First-principles data

Crystal & Space group & System & Functional & Remark & Result & experiment \\
\hline
MgV$_{4}$O$_{10}$ & P$\bar{1}$, #2 & - & r2SCAN+D3(BJ)-ATM & doubtful & calculated widest gap near the Fermi level 1.435 eV & - \\
ordered Sn$_{0.375}$Si$_{0.625}$ & I$\bar{4}$2m, #121 & Bi incorporated on the Sn sublattice (site 2 of 2), 1 in every 15 substituted & r2SCAN+SOC & - & calculated widest gap near the Fermi level 0.466 eV; calculated gap between filled and empty levels 0.000 eV & - \\
hexagonal La$_{2}$O$_{2}$S & - & ε$_{biaxial}$ = +3%, strain plane (0001) & HSE06 & - & calculated widest gap near the Fermi level 4.242 eV; calculated gap between filled and empty levels 4.242 eV & - \\
SnGe7Te8 & Pm & - & r²SCAN & - & calculated widest gap near the Fermi level 0.472 eV; calculated gap between filled and empty levels 0.472 eV & - \\
In$_{3}$Ga$_{4}$AlAs$_{8}$ & Cm, #8 & neutral In self-interstitial, supercell size: 32 atoms & HSE06 & - & calculated widest gap near the Fermi level 0.628 eV; calculated gap between filled and empty levels 0.000 eV & - \\
HfSe$_{2}$ & - & ultrathin sheet & HISS & - & calculated widest gap near the Fermi level 1.733 eV; calculated gap between filled and empty levels 1.733 eV & - \\
HgZn2Te3 & Cm & neutral Te-on-Hg antisite, 30-atom cell & HSE06 & - & calculated widest gap near the Fermi level 1.303 eV; calculated gap between filled and empty levels 1.303 eV & - \\
GaS & R$\bar{3}$m, #166 & Li incorporated on the S sublattice, 1 in every 14 substituted & r2SCAN0 & - & calculated widest gap near the Fermi level 1.583 eV; calculated gap between filled and empty levels 0.000 eV & GaS (3-layer polytype, R-3m): band gap = 2.55 eV (film, room-temperature photoluminescence) \\
CaSO$_{4}$ & I4$_{1}$/a, #88 & neutral O self-interstitial, supercell size: 24 atoms & r²SCAN & - & calculated widest gap near the Fermi level 5.294 eV; calculated gap between filled and empty levels 5.294 eV & - \\
Mg$_{3}$V$_{2}$O$_{8}$ & Cmce, #64 & Cr incorporated on the Mg sublattice (site 1 of 2), 1 in every 6 substituted & HSE06 & - & calculated widest gap near the Fermi level 2.583 eV; calculated gap between filled and empty levels 0.108 eV; net spin moment of the cell 4 μB & undoped Mg3V2O8 (Cmce): optical gap = 3.85 eV (fundamental absorption boundary, optical absorption) \\
chalcopyrite ZnSnAs$_{2}$ & I$\bar{4}$2d, #122 & Pb incorporated on the Sn sublattice, 1 in every 8 substituted & HSE06 & - & calculated widest gap near the Fermi level 0.508 eV; calculated gap between filled and empty levels 0.508 eV & undoped ZnSnAs2 (chalcopyrite, I-42d): band gap = 0.73 eV (at Γ) \\
Ga8TeSe4S3 & P3m1 & - & r2SCAN+rVV10 & - & calculated widest gap near the Fermi level 0.688 eV; calculated gap between filled and empty levels 0.688 eV & - \\
tetragonal AgGaS$_{2}$ & - & Ti incorporated on the Ag sublattice, 1 in every 8 substituted & HSE06 & doubtful: the moment doesn't fit the electron count, so bands are partly filled on this k-mesh & calculated widest gap near the Fermi level 0.974 eV; calculated gap between filled and empty levels 0.000 eV; net spin moment of the cell 2.75 μB; largest spin moment on one atom 1.646 μB & undoped AgGaS2 (I-42d): band gap = 2.7 eV (300 K, thermal gap) \\
Ag$_{2}$Ga$_{2}$S$_{3}$Te & C2, #5 & - & LDA & - & calculated widest gap near the Fermi level 0.774 eV; calculated gap between filled and empty levels 0.774 eV & - \\
La$_{2}$ScAlO$_{6}$ & R3, #146 & neutral O self-interstitial, supercell size: 30 atoms & HSE06 & - & calculated widest gap near the Fermi level 5.541 eV; calculated gap between filled and empty levels 5.541 eV & - \\
Al$_{3}$As$_{2}$Sb & Pm, #6 & Be incorporated on the Al sublattice (site 4 of 6), 1 in every 12 substituted & r²SCAN & - & calculated widest gap near the Fermi level 1.065 eV; calculated gap between filled and empty levels 0.000 eV & - \\
Mg$_{3}$BN$_{3}$ & P4/mmm, #123 & Ge incorporated on the B sublattice, 1 in every 8 substituted & HSE12s & - & calculated widest gap near the Fermi level 1.263 eV; calculated gap between filled and empty levels 0.000 eV; largest spin moment on one atom 0.210 μB & - \\
CdZn$_{5}$Se$_{3}$Te$_{3}$ & Cm, #8 & Sb incorporated on the Se sublattice (site 2 of 3), 1 in every 9 substituted & HSE06 & - & calculated widest gap near the Fermi level 0.888 eV; calculated gap between filled and empty levels 0.532 eV; net spin moment of the cell 1 μB; largest spin moment on one atom 0.244 μB & - \\
Sn$_{3}$GeO$_{5}$ & P2$_{1}$, #4 & neutral Sn vacancy (site 3 of 3), supercell size: 36 atoms & HISS & - & calculated widest gap near the Fermi level 2.698 eV; calculated gap between filled and empty levels 2.698 eV & - \\
Cu$_{2}$Ga$_{2}$S$_{3}$Te & C2, #5 & As incorporated on the S sublattice (site 1 of 2), 1 in every 12 substituted & r2SCAN+rVV10 & doubtful & calculated widest gap near the Fermi level 0.717 eV & - \\
Ga3PAsSb & P21 & - & PBEsol & - & calculated widest gap near the Fermi level 0.290 eV; calculated gap between filled and empty levels 0.290 eV & - \\
polar orthorhombic ZrO$_{2}$ & - & Sb incorporated on the Zr sublattice, 1 in every 16 substituted & HSE06 & - & calculated widest gap near the Fermi level 2.411 eV; calculated gap between filled and empty levels 1.278 eV; net spin moment of the cell 1 μB; largest spin moment on one atom 0.201 μB & undoped ZrO2 (phase not stated): band gap = 5.7 eV (approximate) \\
NaInSi$_{2}$O$_{6}$ clinopyroxene & - & - & PBEsol & - & calculated widest gap near the Fermi level 3.669 eV; calculated gap between filled and empty levels 3.669 eV & - \\
Zn$_{7}$Se$_{2}$Te$_{5}$ & Cm, #8 & - & HSE06 & - & calculated widest gap near the Fermi level 1.530 eV; calculated gap between filled and empty levels 1.530 eV & - \\